Simulation summary

When a neutral Se vacancy in InGa3SeS3 [P3m1] (32-atom cell) is calculated with PBE+D3(BJ), the mean outward relaxation of the nearest neighbours around the defect is -0.214 angstrom and the largest atomic shift in the host crystal is 0.222 angstrom. We ran PET-OMat-S+D3(BJ) (machine-learned potential) on rutile SnO2 [P42/mnm] and found that its volume is 12.4 Å3/atom. Experiment gives it a volume of 11.91 Å³/atom (diffraction).